Computed values

Q: What does DFT (r2SCAN) give for CdTi$_{2}$C MAX phase?
A: The mean atomic volume is 14.9 Å3/atom.

Task: estimate the hybrid DFT (HSE06) result for Al$_{6}$PdCuSr$_{2}$ (Amm2).
Answer: mean atomic volume 20.7 Å3/atom

Task: estimate the MACE-MPA-0 (machine-learned potential) result for wolframite TaInO$_{4}$.
Answer: mean atomic volume 12.5 Å3/atom
In experiments on TaInO4 (P2/c), the volume is 11.98 Å³/atom (diffraction).

Task: estimate the HSE06+D3(BJ) result for 4Hb-TaS$_{2}$ (P6$_{3}$/mmc).
Answer: mean atomic volume 17.8 Å3/atom
Measurements on TaS2 (Fmm2) find a volume of 35.06 Å³/atom (diffraction).